Computed values

Experiment gives unstrained CdTe (F-43m) a volume of 34.01 Å³/atom (diffraction). Calculations on CdTe (uniaxial strain ε = -0.8% along [110]) with DFT-LDA yield a volume of 33 Å3/atom.
Calculations on Zr4Zn3AgIn4 [Imm2] with PET-MAD-S 1.6 (machine-learned potential) yield a volume of 20 Å3/atom.
In experiments on unstrained InS (Pnnm), the volume is 23.29 Å³/atom (diffraction). Calculations on InS [Pnnm, orthorhombic] ((001) biaxial strain, ε = -0.5%) with r²SCAN yield a volume of 25 Å3/atom.
Measurements on Ni3Sb (Pmmn) find a volume of 13.02 Å³/atom (diffraction). Calculations on Ni₃Sb [P6₃/mmc, hexagonal] with GGA-PBEsol yield a volume of 12 Å3/atom.
With r²SCAN, we obtain for AlCsH₆LiRb [P3m1, trigonal] a volume of 15 Å3/atom.
Calculations on Sc2MnAgC [P4/mmm] (+1% uniaxial strain along [001]) with MACE-MPA-0 (machine-learned potential) yield a volume of 16 Å3/atom.
With CHGNet 0.3.0 (machine-learned potential), we obtain for As₂SiZn [R3m, rhombohedral] a volume of 23 Å3/atom.
Calculations on zinc-blende MgSe [F-43m] (at 1.5 GPa) with r²SCAN yield a volume of 25 Å3/atom.
Calculations on Mg4CuSi [I422] with DFT-LDA yield a volume of 18 Å3/atom.
With GGA-PBEsol, we obtain for Ga₂S₂Se [Cc, monoclinic] ((001) biaxial strain, ε = -3%) a volume of 21 Å3/atom.
Calculations on CsRbKNaS2 [Pmm2] with r2SCAN+D3(BJ) yield a volume of 31 Å3/atom.
Calculations on Al₃AsBP₃ [Pmm2, orthorhombic] with PET-OMAD-S (machine-learned potential) yield a volume of 19 Å3/atom.
Calculations on C₂HfSi [P6₃mc, hexagonal] (P = 7.5 GPa) with GGA-PBEsol yield a volume of 13 Å3/atom.
With MS2, we obtain for KSe [P6₃/mmc, hexagonal] a volume of 34 Å3/atom.
Calculations on TaNb2SiC4 [P3m1] (at 4.5 GPa) with r²SCAN yield a volume of 13 Å3/atom.
Calculations on AlCaLa₂ [P4mm, tetragonal] with HSE yield a volume of 34 Å3/atom.